{"formula": "CaGe₂Te₃", "sg": "#71", "xc": "PBEsol", "remark": "doubtful", "average high-frequency dielectric constant": 29.91, "long-wavelength index of refraction (isotropic average)": 5.469}
{"formula": "Mg₂SnPbS₂Se₂", "sg": "#8", "case": "+1% uniaxial deformation along [001]", "xc": "PBEsol", "remark": "doubtful", "average high-frequency dielectric constant": 10.87, "long-wavelength index of refraction (isotropic average)": 3.296}
{"formula": "Y2S3", "sg": "C2/c", "xc": "r2SCAN", "average high-frequency dielectric constant": 5.584, "long-wavelength index of refraction (isotropic average)": 2.363, "experiment": "Y2S3 (P21/m): refractive index 2.61 (at 589 nm)"}
{"formula": "LaScO₃ (lanthanum scandate)", "sg": "#194", "xc": "GAM", "average high-frequency dielectric constant": 4.429, "long-wavelength index of refraction (isotropic average)": 2.105, "signed birefringence (nε − nω)": 0.051, "experiment": "LaScO3 (Pnma): refractive index 2.11 (film, ellipsometry at 400 nm)"}
{"formula": "Ba₄Li₃AgAs₄", "sg": "#44", "xc": "r2SCAN", "remark": "doubtful", "average high-frequency dielectric constant": 8.605, "long-wavelength index of refraction (isotropic average)": 2.933}
{"formula": "Cs₂TeS₂", "sg": "#36", "xc": "HLE16", "average high-frequency dielectric constant": 3.335, "long-wavelength index of refraction (isotropic average)": 1.826}
{"formula": "CuAgAl₂Br₈", "sg": "#5", "xc": "r²SCAN+D4", "average high-frequency dielectric constant": 3.271, "long-wavelength index of refraction (isotropic average)": 1.809}
{"formula": "Cd₂HgZn₃S₆", "sg": "#156", "xc": "PBEsol", "remark": "doubtful", "average high-frequency dielectric constant": 6.913, "long-wavelength index of refraction (isotropic average)": 2.629}
{"formula": "Lu2Ga2SiGe3O14", "sg": "C2/m", "xc": "r2SCAN", "average high-frequency dielectric constant": 4.154, "long-wavelength index of refraction (isotropic average)": 2.038}
{"formula": "YSc2In2N5", "sg": "Cm", "xc": "PBEsol", "average high-frequency dielectric constant": 9.595, "long-wavelength index of refraction (isotropic average)": 3.098}
{"formula": "Cu2InGaO4", "sg": "C2/m", "xc": "EV93", "remark": "doubtful", "average high-frequency dielectric constant": 5.291, "long-wavelength index of refraction (isotropic average)": 2.300}
{"formula": "RbScO₂", "sg": "#194", "case": "under an applied pressure of 3 GPa", "xc": "LDA", "average high-frequency dielectric constant": 4.136, "long-wavelength index of refraction (isotropic average)": 2.034, "signed birefringence (nε − nω)": -0.125}
{"formula": "Rb₂PbBrI₃", "sg": "#71", "xc": "PBEsol", "average high-frequency dielectric constant": 4.275, "long-wavelength index of refraction (isotropic average)": 2.068}
{"formula": "MgCdO₂", "sg": "#160", "case": "under an applied pressure of 4 GPa", "xc": "SOGGA", "remark": "doubtful", "average high-frequency dielectric constant": 4.998, "long-wavelength index of refraction (isotropic average)": 2.236}
{"formula": "Mg2HgZnTe2S2", "sg": "Fmm2", "xc": "r2SCAN", "average high-frequency dielectric constant": 6.290, "long-wavelength index of refraction (isotropic average)": 2.508}
{"formula": "Fr₄Ag₃AuS₄", "sg": "#12", "xc": "r2SCAN", "average high-frequency dielectric constant": 4.029, "long-wavelength index of refraction (isotropic average)": 2.007}
{"formula": "Cd₂Be₄SOTe₄", "sg": "#5", "xc": "PBEsol", "remark": "doubtful", "average high-frequency dielectric constant": 8.181, "long-wavelength index of refraction (isotropic average)": 2.860}
{"formula": "ScAlTe₃", "sg": "#11", "xc": "PBEsol", "remark": "doubtful", "average high-frequency dielectric constant": 9.089, "long-wavelength index of refraction (isotropic average)": 3.015}
{"formula": "BaSr₄O₅", "sg": "#12", "xc": "r2SCAN", "average high-frequency dielectric constant": 3.610, "long-wavelength index of refraction (isotropic average)": 1.900}
{"formula": "Ca4NPTe", "sg": "Cmcm", "xc": "PBEsol", "remark": "doubtful", "average high-frequency dielectric constant": 8.036, "long-wavelength index of refraction (isotropic average)": 2.835}
{"formula": "GaAl₄Sb₅", "sg": "#119", "xc": "PBEsol", "remark": "doubtful", "average high-frequency dielectric constant": 13.67, "long-wavelength index of refraction (isotropic average)": 3.697}
{"formula": "RbScGeCl6", "sg": "P312", "xc": "GAM", "average high-frequency dielectric constant": 3.093, "long-wavelength index of refraction (isotropic average)": 1.759, "signed birefringence (nε − nω)": -0.213}
{"formula": "LuGaAl2O6", "sg": "R3m", "xc": "AK13", "average high-frequency dielectric constant": 3.398, "long-wavelength index of refraction (isotropic average)": 1.843, "signed birefringence (nε − nω)": -0.053}
{"formula": "Cs₂MgCl₄", "sg": "#139", "xc": "PBEsol", "average high-frequency dielectric constant": 2.793, "long-wavelength index of refraction (isotropic average)": 1.671, "signed birefringence (nε − nω)": -0.018}
{"formula": "K₂Ag₂Cd₂Se₃S", "sg": "#1", "xc": "r2SCAN", "average high-frequency dielectric constant": 4.792, "long-wavelength index of refraction (isotropic average)": 2.189}
{"formula": "GaTaO₄ (gallium tantalate)", "sg": "#12", "xc": "PBEsol", "average high-frequency dielectric constant": 4.276, "long-wavelength index of refraction (isotropic average)": 2.068}
{"formula": "Cs₂KAg₃C₆", "sg": "#12", "xc": "r2SCAN", "average high-frequency dielectric constant": 3.146, "long-wavelength index of refraction (isotropic average)": 1.774}
{"formula": "CsAuSe₃", "sg": "#15", "case": "+3.6% shear deformation between [001] and [010]", "xc": "PBEsol", "remark": "doubtful", "average high-frequency dielectric constant": 8.650, "long-wavelength index of refraction (isotropic average)": 2.941}
{"formula": "BiInO₃ (bismuth indate)", "sg": "#148", "xc": "r²SCAN+D3(BJ)", "average high-frequency dielectric constant": 5.661, "long-wavelength index of refraction (isotropic average)": 2.379, "signed birefringence (nε − nω)": -0.066}
{"formula": "Li2MgCdSb2", "sg": "P-4m2", "xc": "PBEsol", "remark": "doubtful", "average high-frequency dielectric constant": 11.87, "orientation-averaged phonon thermal conductivity at 300 K [W m-1 K-1]": 3.536, "lattice thermal conductivity perpendicular to the c axis at 300 K [W m-1 K-1]": 3.748, "lattice thermal conductivity κL along c at 300 K [W m-1 K-1]": 3.110, "directionally averaged lattice thermal conductivity at 300 K without isotope scattering [W m-1 K-1]": 3.586, "long-wavelength index of refraction (isotropic average)": 3.446}
{"formula": "HfZr2PbO8", "sg": "I-42m", "xc": "PBEsol", "average high-frequency dielectric constant": 6.078, "long-wavelength index of refraction (isotropic average)": 2.465, "signed birefringence (nε − nω)": -0.164}
{"formula": "SrAg2SiSTe3", "sg": "Cm", "xc": "PBEsol", "remark": "doubtful", "average high-frequency dielectric constant": 8.979, "long-wavelength index of refraction (isotropic average)": 2.997}